GGA-PBEsol run on Nb3Pd2 [No. 139] (remark: without LO-TO splitting) finished: highest-frequency Γ mode without LO–TO splitting = 238 cm⁻¹
SevenNet-0 (machine-learned potential) run on TiNiGe [No. 187], fixed TiIrGe cell (remark: without LO-TO splitting) finished: highest-frequency Γ mode without LO–TO splitting = 150 cm⁻¹
PET-MAD-S 1.6 (machine-learned potential) run on SnGe7C4 [No. 156], +1% uniaxial strain parallel to [11-20] (remark: without LO-TO splitting) finished: highest-frequency Γ mode without LO–TO splitting = 703 cm⁻¹
BEEF-vdW run on La2OCl [No. 166] (remark: without LO-TO splitting) finished: highest-frequency Γ mode without LO–TO splitting = 305 cm⁻¹
SevenNet-0 (machine-learned potential) run on MgPtH4 [No. 71] (remark: doubtful: it relaxed to a cell whose proportions differ from the given one's by over 8%; without LO-TO splitting) finished: highest-frequency Γ mode without LO–TO splitting = 2378 cm⁻¹
MACE-MPA-0 (machine-learned potential) run on CrAs2 (chromium diarsenide) [No. 194] (remark: doubtful: it relaxed to a cell whose proportions differ from the given one's by over 8%; without LO-TO splitting) finished: highest-frequency Γ mode without LO–TO splitting = 214 cm⁻¹
r²SCAN run on rhombohedral antimony, +0.5% equibiaxial strain in (11-20) (remark: without LO-TO splitting) finished: highest-frequency Γ mode without LO–TO splitting = 159 cm⁻¹; vs experiment: unstrained Sb (R-3m): highest zone-centre phonon 150.8 cm⁻¹ (single crystal, 290 K, femtosecond pump-probe reflectivity)
GGA-PBEsol run on NbVFe [No. 74], -1.2% equibiaxial strain in (010) (remark: without LO-TO splitting) finished: highest-frequency Γ mode without LO–TO splitting = 394 cm⁻¹
r²SCAN run on SrCaPt2Ga [Imm2], -1.5% biaxial strain in the (010) plane, other dimensions held (remark: without LO-TO splitting) finished: highest-frequency Γ mode without LO–TO splitting = 226 cm⁻¹
r²SCAN run on BaIn2O4 [No. 227], at a pressure of 1.5 GPa (remark: without LO-TO splitting) finished: highest-frequency Γ mode without LO–TO splitting = 606 cm⁻¹
GGA-PBEsol run on CaO2 (calcium peroxide) [No. 15], +1% uniaxial strain parallel to [010] (remark: without LO-TO splitting) finished: highest-frequency Γ mode without LO–TO splitting = 887 cm⁻¹
r²SCAN run on Hf3SnO8 [No. 215] (remark: without LO-TO splitting) finished: highest-frequency Γ mode without LO–TO splitting = 740 cm⁻¹
GGA-PBEsol run on Sn2GeSi2 [No. 166], (0001) plane strained biaxially by +1.6%, remaining dimensions unchanged (remark: without LO-TO splitting) finished: highest-frequency Γ mode without LO–TO splitting = 380 cm⁻¹
r²SCAN run on SnGeC4 [P3m1] (remark: without LO-TO splitting) finished: highest-frequency Γ mode without LO–TO splitting = 1219 cm⁻¹
MACE-MPA-0 (machine-learned potential) run on Pd2Ga3 [No. 164] (remark: without LO-TO splitting) finished: highest-frequency Γ mode without LO–TO splitting = 208 cm⁻¹
MACE-MPA-0 (machine-learned potential) run on TaCu3 [No. 139], fixed TaNi3 cell (remark: without LO-TO splitting) finished: highest-frequency Γ mode without LO–TO splitting = 235 cm⁻¹
PET-MAD-S 1.6 (machine-learned potential) run on YScAuAg [P4mm] (remark: without LO-TO splitting) finished: highest-frequency Γ mode without LO–TO splitting = 204 cm⁻¹
optPBE-vdW run on MgTiCu4 [No. 216], fixed MgHfCu4 cell (remark: without LO-TO splitting) finished: highest-frequency Γ mode without LO–TO splitting = 298 cm⁻¹
MACE-MPA-0 (machine-learned potential) run on Zn3SSe2 [P3m1] (remark: without LO-TO splitting) finished: highest-frequency Γ mode without LO–TO splitting = 297 cm⁻¹
r²SCAN run on K2CsOBr [No. 123] (remark: without LO-TO splitting) finished: highest-frequency Γ mode without LO–TO splitting = 226 cm⁻¹
GGA-PBEsol run on HP-bismuth oxide, +0.8% equibiaxial strain in (10-10) (remark: without LO-TO splitting) finished: highest-frequency Γ mode without LO–TO splitting = 540 cm⁻¹
GGA-PBEsol run on Cs2InAs [No. 38] (remark: without LO-TO splitting) finished: highest-frequency Γ mode without LO–TO splitting = 176 cm⁻¹
GGA-PBEsol run on Al3B2As5 [No. 44], -1.5% equibiaxial strain in (100) (remark: without LO-TO splitting) finished: highest-frequency Γ mode without LO–TO splitting = 631 cm⁻¹
GGA-PBEsol run on YPdZn [No. 63] (remark: without LO-TO splitting) finished: highest-frequency Γ mode without LO–TO splitting = 190 cm⁻¹